First-principles data

Within PET-OMat-S (machine-learned potential), Zn₂SeTe (P3m1, #156) is found to have a VRH shear modulus G of 22.65 GPa, a VRH-averaged elastic modulus E of 58.51 GPa, an elastic stiffness constant C11 of 79.32 GPa, an elastic stiffness constant C12 of 35.48 GPa, an elastic stiffness constant C13 of 24.18 GPa and an elastic stiffness constant C33 of 94.38 GPa.

Within PET-OMat-S (machine-learned potential), Ti₂NiSn (Ama2, #40) is found to have a VRH shear modulus G of 24.11 GPa and a VRH-averaged elastic modulus E of 67.61 GPa.

Within PET-MAD-S 1.6 (machine-learned potential), Nb4CN3 (P-3m1) is found to have a VRH shear modulus G of 186.6 GPa, a VRH-averaged elastic modulus E of 454.1 GPa, an elastic stiffness constant C11 of 517.0 GPa, an elastic stiffness constant C12 of 192.0 GPa, an elastic stiffness constant C13 of 87.26 GPa and an elastic stiffness constant C33 of 637.1 GPa.

InFeCrO4 (R3m) was studied in PET-OMat-S (machine-learned potential), where its VRH shear modulus G equals 27.26 GPa, its VRH-averaged elastic modulus E equals 76.91 GPa, its elastic stiffness constant C11 equals 184.8 GPa, its elastic stiffness constant C12 equals 164.1 GPa, its elastic stiffness constant C13 equals 94.87 GPa and its elastic stiffness constant C33 equals 218.6 GPa.

Fe₃SbO₇ (R3m, #160) was studied in CHGNet 0.3.0 (machine-learned potential), where its VRH shear modulus G equals 23.23 GPa, its VRH-averaged elastic modulus E equals 64.00 GPa, its elastic stiffness constant C11 equals 126.3 GPa, its elastic stiffness constant C12 equals 76.57 GPa, its elastic stiffness constant C13 equals 77.89 GPa and its elastic stiffness constant C33 equals 86.73 GPa.

Within PET-MAD-S 1.6 (machine-learned potential), Ga₄AlN₅ (R3m, #160) is found to have a VRH shear modulus G of 114.8 GPa, a VRH-averaged elastic modulus E of 287.5 GPa, an elastic stiffness constant C11 of 382.0 GPa, an elastic stiffness constant C12 of 116.3 GPa, an elastic stiffness constant C13 of 81.00 GPa and an elastic stiffness constant C33 of 416.2 GPa.

Within MACE-MPA-0 (machine-learned potential), Ga₂NAs (P3m1, #156) is found to have a VRH shear modulus G of 32.86 GPa, a VRH-averaged elastic modulus E of 86.40 GPa, an elastic stiffness constant C11 of 114.6 GPa, an elastic stiffness constant C12 of 55.20 GPa, an elastic stiffness constant C13 of 53.07 GPa and an elastic stiffness constant C33 of 153.0 GPa.

Fe₆CoPt (P4/mmm, #123) was studied in EAM (force field), where its VRH shear modulus G equals 85.37 GPa, its VRH-averaged elastic modulus E equals 225.5 GPa, its elastic stiffness constant C11 equals 363.4 GPa, its elastic stiffness constant C12 equals 96.62 GPa, its elastic stiffness constant C13 equals 178.1 GPa and its elastic stiffness constant C33 equals 257.1 GPa.

Within PET-OMat-S (machine-learned potential), InGa2Sb3 (P3m1) is found to have a VRH shear modulus G of 22.46 GPa, a VRH-averaged elastic modulus E of 56.73 GPa, an elastic stiffness constant C11 of 71.02 GPa, an elastic stiffness constant C12 of 28.61 GPa, an elastic stiffness constant C13 of 18.06 GPa and an elastic stiffness constant C33 of 87.55 GPa.

Within DFT-LDA, wurtzite SiGe (P6₃mc, #186) is found to have a VRH shear modulus G of 58.06 GPa, a VRH-averaged elastic modulus E of 142.1 GPa, a total-energy difference E − E_P3m1 of 15.68 meV per atom, an isotropic Poisson ratio (VRH) of 0.224 and an empirical Vickers hardness estimate of 8.767 GPa.

beta-GaN was studied in GFN1-xTB (tight binding), where its VRH shear modulus G equals 54.43 GPa, its VRH-averaged elastic modulus E equals 137.6 GPa, its elastic stiffness constant C11 equals 147.3 GPa, its elastic stiffness constant C12 equals 72.23 GPa, its elastic stiffness constant C44 equals 69.85 GPa and its isotropic Poisson ratio (VRH) equals 0.264. Measurements on it find a C11 of 285 GPa (4.7 K, picosecond acoustics). Measurements on GaN (F-43m) find a Young's modulus of 293 GPa (film, Berkovich nanoindentation), a C12 of 149 GPa (film, 515 nm, 295 K, surface Brillouin scattering) and a C44 of 157.7 GPa (film, 515 nm, 295 K, surface Brillouin scattering). Measurements on GaN (P63mc) find a shear modulus of 123 GPa (isotropic average of measured elastic constants) and a Poisson's ratio of 0.183 (298 K).

SrTiO₃ (Pm3̄m, #221) (at the lattice parameters of SrHfO₃) was studied in DFT (PBEsol), where its VRH shear modulus G equals 74.31 GPa, its VRH-averaged elastic modulus E equals 173.8 GPa, its elastic stiffness constant C11 equals 162.4 GPa, its elastic stiffness constant C12 equals 50.18 GPa and its elastic stiffness constant C44 equals 89.68 GPa. As measured, unstrained SrTiO3 (Pm-3m) has a shear modulus of 116.8 GPa, a Young's modulus of 285 GPa and a C11 of 318 GPa (single crystal). As measured, unstrained SrTiO3 (cubic perovskite, Pm-3m) has a C44 of 122 GPa. As measured, unstrained SrTiO3 (cubic, Pm-3m) has a C12 of 103 GPa (single crystal, 298 K, adiabatic).